crystal & symmetry & theory & result & experimental value \\
\hline
LaCu2Ga2 & I4/mmm & r2SCAN & bulk modulus B 90 GPa & - \\
Cs2Au2Tl & C2/c & r2SCAN & Re(ε) at 633 nm 4.5; imaginary part of the dielectric function at 633 nm 11 & - \\
HfFeAl2 & Pnma & r2SCAN & DOS(EF) (with SOC) 0.42 per eV per atom; cohesive energy Ec including the spin-orbit interaction 4.76 eV/atom & - \\
CaMg6Zr & P-6m2 & r2SCAN & dip position in the reflection spectrum 620 nm; minimum reflectance of the dip 53 % & - \\
Cs2Mo3As3 & P-6m2 & r²SCAN+rVV10 & C_abs/V of a small sphere in water (400–700 nm) 10 μm²/μm³; C_abs/V of a small sphere in water (700–1350 nm) 2.6 μm²/μm³ & - \\
cobalt trifluoride & P4/mbm & r²SCAN+U & mean atomic volume 13.8 Å³ per atom & CoF3 (R-3c): volume = 12.09 Å³/atom (diffraction) \\
Sc3TaFe8 & R3m & r2SCAN & magnitude of ms(Ta) with SOC 0.94 Bohr magnetons; magnitude of ms(Fe) with SOC 2.47 Bohr magnetons; net spin magnetisation including spin-orbit coupling 14.14 μB per formula unit & - \\
Ag5Au5Al2 & C2/m & r2SCAN & Bader partial charge averaged over Ag sites 0.09 e; Bader partial charge averaged over Au sites -0.81 e; Bader partial charge averaged over Al sites 1.82 e & - \\
TiNiP2 & Pnma & r2SCAN & mean atomic volume 13.2 Å³ per atom & - \\
Mg6InSn5 & Immm & r2SCAN & dip position in the reflection spectrum 670 nm; minimum reflectance of the dip 66 % & - \\
LaNiSi & P21/c & r2SCAN & Re(ε) at 633 nm 3.4; imaginary part of the dielectric function at 633 nm 17 & - \\
CsTlZnBr4 & P21/m & r²SCAN+rVV10 & Zn–Br nearest-neighbor distance 2.38 angstrom; Tl–Br nearest-neighbor distance 3.27 angstrom; Cs–Br nearest-neighbor distance 3.53 angstrom & - \\